Calculated properties

Mg2Te3O8 in C2/c; Boltzmann equation in r2SCAN; share of the lattice thermal conductivity that is tunnelling between modes at 300 K by the Boltzmann equation in r2SCAN: 12.98 %; ratio of the best direction's lattice thermal conductivity to the worst's at 300 K by the Boltzmann equation in r2SCAN: 1.41; lattice thermal conductivity in its worst direction at 300 K by the Boltzmann equation in r2SCAN: 2.79 W/(m K); mean width of the phonons, as a share of their frequency, at 300 K by the Boltzmann equation in r2SCAN: 2.33 %; mean lattice thermal conductivity in r2SCAN at 300 K: 3.22 W/(m K)
BiO2 in C2/c; r2SCAN; lattice thermal conductivity in its best direction at 300 K by the Boltzmann equation in r2SCAN: 6.38 W/(m K)
Sr5Sn3 in I4/mcm, wavelength: 633, thickness: 10; PBEsol; least plasma energy over polarisations: 0.69 eV; ratio of the second-greatest to the greatest of the three principal plasma energies: 1; reflectance at 633 nm: 56 %; plasmonic quality −ε1/ε2 at 633 nm: 0.00; lightness L*: 80; redness a*: -3
La$_{3}$AlTe$_{6}$ in Cmc2$_{1}$, no. 36; r2SCAN+rVV10; volume: 36 Å³ per atom
K$_{2}$HfTe$_{3}$ in C2/m, no. 12; HSE06; lattice thermal conductivity along a at 300 K by the Boltzmann equation in HSE06: 0.84 W/(m K); lattice thermal conductivity along b at 300 K by the Boltzmann equation in HSE06: 0.69 W/(m K); lattice thermal conductivity along c at 300 K by the Boltzmann equation in HSE06: 0.54 W/(m K); free path beyond which half of the heat is carried at 300 K by the Boltzmann equation in HSE06: 11.4 nm; mean lattice thermal conductivity with one isotope of each element at 300 K by the Boltzmann equation in HSE06: 0.68 W/(m K); share of the heat-carrying phonons' scattering that is by four-phonon collisions at 300 K by the Boltzmann equation in HSE06: 15.9 %
CoTi$_{2}$O$_{5}$ (cobalt dititanate) in Cmcm, no. 63, temperature: 300; HSE06 (remark: without scattering by spins); lattice thermal conductivity in its best direction at 300 K by the Boltzmann equation in HSE06: 8.93 W/(m K); mean lattice thermal conductivity with one isotope of each element at 300 K by the Boltzmann equation in HSE06: 8.16 W/(m K); lattice thermal conductivity along a at 300 K by the Boltzmann equation in HSE06: 8.93 W/(m K); lattice thermal conductivity along b at 300 K by the Boltzmann equation in HSE06: 7.83 W/(m K); lattice thermal conductivity along c at 300 K by the Boltzmann equation in HSE06: 7.68 W/(m K) [measured: thermal conductivity 3.045 W/(m K) (polycrystal, 295 K, transient plane source)]
RaTa8O14 in Pbam, temperature: 600, bands: hse06, carriers: holes, doping: 19; AMSET without the carriers' screening of phonons (r2SCAN's bands fitted to HSE06's, without spin-orbit coupling); Seebeck coefficient with 10¹⁹ holes per cm³ at 600 K by AMSET: 566 μV/K; peak power factor with holes at 600 K by AMSET: 2.6 μW/(cm K²); peak power factor with holes at 600 K by AMSET along the best axis: 3.6 μW/(cm K²); ratio of the best axis's peak power factor with holes at 600 K by AMSET to the worst axis's at that doping: 3.2; peak figure of merit with holes at 600 K for an assumed lattice: 0.15
Lu$_{3}$MgC in Pm-3m, no. 221; r2SCAN; net moment: 0.2 μB per atom
LaSbTe in Pnma, no. 62, (102) face; r2SCAN+rVV10 (remark: perhaps lowered by a distortion); surface energy: 0.8 J/m²
Sc$_{2}$CuAl$_{3}$ in R-3m, no. 166; r2SCAN; resistivity at 300 K of a square wire 8 nm wide in r2SCAN: 26.1 μΩ cm
Mg$_{3}$WN$_{4}$ in Pmn2$_{1}$, no. 31, temperature: 300, grain: 20, mass of: W, mass: 24.3; Boltzmann equation in r2SCAN, with W's mass set to 24.3; mean lattice thermal conductivity at 300 K by the Boltzmann equation in r2SCAN, with one element's mass changed: 43.93 W/(m K); lattice thermal conductivity in its best direction at 300 K by the Boltzmann equation in r2SCAN, with one element's mass changed: 47.27 W/(m K); lattice thermal conductivity in its worst direction at 300 K by the Boltzmann equation in r2SCAN, with one element's mass changed: 40.09 W/(m K); ratio of the best direction's lattice thermal conductivity to the worst's at 300 K by the Boltzmann equation in r2SCAN, with one element's mass changed: 1.18; mean lattice thermal conductivity with one isotope of each element at 300 K by the Boltzmann equation in r2SCAN, with one element's mass changed: 46.46 W/(m K); mean width of the phonons, as a share of their frequency, at 300 K by the Boltzmann equation in r2SCAN, with one element's mass changed: 0.63 %
CuTiPS$_{5}$ in P-1, no. 2; HSE06; calculated least direct gap: 1.44 eV
RaV$_{13}$O$_{18}$ in P1, no. 1, gap: own, wavelength: 227, thickness: 500; r2SCAN+U; calculated height of the onset of absorption above the band gap: 0.08 eV; calculated Kane energy of the transition across the least direct gap: 0.00 eV; refractive index at 227 nm: 2.26; birefringence at 227 nm: 0.094
Os$_{2}$Ge$_{3}$ in P-4c2, no. 116; r2SCAN; net moment: 0.0 μB per atom
ordered K$_{1.5}$Na$_{0.5}$MoO$_{4}$ in C2/c, no. 15; r2SCAN+rVV10; bulk modulus: 34 GPa
MgTa2O6 in P42/mnm; r2SCAN; bulk modulus: 195 GPa [measured: bulk modulus 205.8 GPa (powder, high-pressure synchrotron X-ray diffraction)]
Ti2CO in I41/amd, (100) surface; r2SCAN; surface energy: 1.5 J/m²
HfMnGe in P-62m; r2SCAN; largest atomic moment: 3.35 μB; magnetisation: 0.66 T; size of the spin polarisation at Fermi level: 3 %; lead of parallel spins over the best other order: 84 meV per magnetic atom
Cu5O2(AsO4)2 in P-1; r2SCAN+U; energy of formation: -1.1 eV per atom
orthorhombic-I zirconia; r2SCAN+D3 (remark: with a line 68% as strong at 404 cm⁻¹); strongest Raman line above 50 cm⁻¹: 340 cm⁻¹
Hg$_{3}$ZrS$_{2}$Cl$_{6}$ in P2$_{1}$/c, no. 14; r2SCAN+rVV10; energy of formation: -1.3 eV per atom
Zn$_{5}$In$_{2}$S$_{8}$ in I-4m2, no. 119; HSE06; calculated least direct gap: 2.64 eV [measured: Zn5In2S8 (P3m1): band gap 2.88 eV (powder, diffuse reflectance)]
MgV$_{2}$O$_{5}$ in Cmcm, no. 63, double counting: following, kelvin: 600; r2SCAN+DMFT at 600 K, paramagnetic; paramagnet's largest lasting local moment along one axis by DMFT: 1.01 μB; largest instantaneous local moment along one axis by DMFT: 1.57 μB
SrPbO$_{2}$ in P2$_{1}$/c, no. 14; r2SCAN+rVV10; density: 7.65 g/cm³; energy above competing phases: 34 meV/atom; cohesive energy: 4.78 eV/atom
MgTi$_{2}$O$_{4}$ in Cmcm, no. 63, (001) face; r2SCAN+rVV10; work function: 2.9 eV
MnRu in Pm-3m, no. 221; r2SCAN; largest atomic moment: 3.41 μB; magnetisation: 1.37 T; size of the spin polarisation at Fermi level: 62 %; lead of parallel spins over the best other order: 28 meV per magnetic atom
SrBi2Nb2O9 in Cmc21; HSEsol; energy of formation: -2.4 eV per atom
SrSnGeO$_{5}$ in C2/c, no. 15; HSE06; calculated band gap: 4.3 eV
RbPO$_{3}$ (rubidium metaphosphate) in Pnma, no. 62; derived from HSE06, and from the Bethe-Salpeter equation (on r2SCAN's bands, from G0W0's gap), with any spin-orbit correction; photon energy of the first bright exciton, with its try's spin-orbit shift: 7.37 eV
RbYTe$_{2}$ in P6$_{3}$/mmc, no. 194; HSE06; lattice thermal conductivity in its best direction at 300 K by the Boltzmann equation in HSE06: 2.61 W/(m K)
WPd$_{2}$ in Immm, no. 71, (110) face; PBEsol; surface energy: 2.3 J/m²
Hg2ZnS3 in Cmc21; r2SCAN; energy of formation: -0.5 eV per atom